Experiment gives LaCu2 (P6/mmm) at ambient pressure a volume of 20.81 Å³/atom (diffraction). Within DFT (PBE), LaCu2 (P6/mmm) (2 GPa) is found to have a volume of 20 Å³ per atom.